According to DFT (PBE), ordered Mg0.25Zn0.75O in Pmm2 (at a pressure of 5 GPa) has a theoretical lowest direct band-gap energy E_dir of 1.177 eV. In the lab, Mg0.25Zn0.75O (alloy, wurtzite, P63mc) shows a band gap of 3.8 eV (film, 300 K, optical absorption).
At the PET-OMat-S (machine-learned potential) level, ordered Si0.5Sn0.5 in R3m (-0.5% equibiaxial strain in (0001)) shows a mean atomic volume of 27.6 Å³ per atom.
According to DFT-LDA, AlBSb2 in R3m (remark: without LO-TO splitting) has a highest Γ-point phonon frequency of 561 cm⁻¹.
According to PET-OMat-S (machine-learned potential), AlCu in R-3m (+2.4% strain along [0001], no Poisson relaxation) has a total energy per atom referenced to zero strain of 5.923 meV atom⁻¹ and a uniaxial stress (+ tensile, − compressive) of 5.535 GPa.
According to DFT (PBEsol), Na2PdC2 in P-3m1 (+2.4% biaxial strain in the (0001) plane) has a lowest Γ-point phonon frequency excluding acoustic modes (imaginary reported as negative) of 81.48 cm⁻¹.
According to MACE-MPA-0 (machine-learned potential), Al2O3 in Pnnm has a mean atomic volume of 13.9 Å³ per atom. Experimentally, Al2O3 (R-3c) has a volume of 8.53 Å³/atom (diffraction).
At the r2SCAN meta-GGA level, KBiTi2O6 in P4/mmm (in the KBiHf2O6 lattice) shows a conduction-band effective mass of 0.87 mₑ.
According to MACE-MPA-0 (machine-learned potential), Sc5PtSb3 in P6_3/mcm (+1.5% equibiaxial strain in (0001)) has a mean atomic volume of 22.1 Å³ per atom.